compound	space group	system	theory	remark	result	expt.
CoFe (11-20)	P-6m2	film thickness 6.2 Å	GGA-PBE	not the ground state	work function 4.23 eV	-
B6C3Se2S	-	nanosheet	r2SCAN+rVV10	doubtful	valence band maximum below the vacuum level 4.61 eV	-
SnGeSiN4 (010)	P21/m	film thickness 6.3 Å	r2SCAN+D3(BJ)	-	E_vac − E_CBM 5.11 eV	-
AlN (10-10)	-	film thickness 10.8 Å	HSE06@PBE	-	valence band maximum below the vacuum level 6.58 eV	AlN (P63mc): ionisation energy = 9.5 eV (air-exposed epitaxial film, unchanged after sputter and anneal, synchrotron ARUPS)
cubic Na3SbSe4	I-43m	(001) surface, 7.4 Å film	GGA-PBE	-	E_vac − E_CBM 4.30 eV	-
PtPdSe4 (010)	P21/c	film thickness 8.9 Å	GGA-PBE	-	valence band maximum below the vacuum level 4.69 eV	-
Nb2Se3 (010)	P21/m	film thickness 5.2 Å	GGA-PBE	-	computed VBM–CBM gap 0.30 eV	bulk Nb2Se3 (P21/m): band gap = 0 eV (a metal, no gap)
alpha-Ga2O3	R-3c	(0001) surface, 4.5 Å film	GGA-PBE	-	valence band maximum below the vacuum level 6.17 eV	-
MnFeNi2 (100)	I-4m2	film thickness 3.6 Å	LDA	-	net magnetic moment μ 2.16 μB per atom	-
NbSTe	R3m	-	PBE+D3(BJ)	-	average volume per atom 22.1 A^3/atom	-
ordered Sn0.5Ge0.25Si0.25 (010)	Cm	film thickness 11.0 Å	GGA-PBEsol	-	average nearest-neighbor distance ⟨dNN⟩ 2.628 Å; vertical distance between the film's topmost and bottommost nuclei 8.587 Å; shortest interatomic distance d_min 2.487 Å	-
TiO2	Pnma	-	GGA-PBEsol	-	a-axis lattice constant 5.916 Å; b 3.721 Å; lattice parameter c 8.999 Å; theoretical density 2.678 g/cm3; average nearest-neighbor distance ⟨dNN⟩ 1.823 Å; shortest interatomic distance d_min 1.768 Å	TiO2 (tetragonal): density = 4.27 g/cm³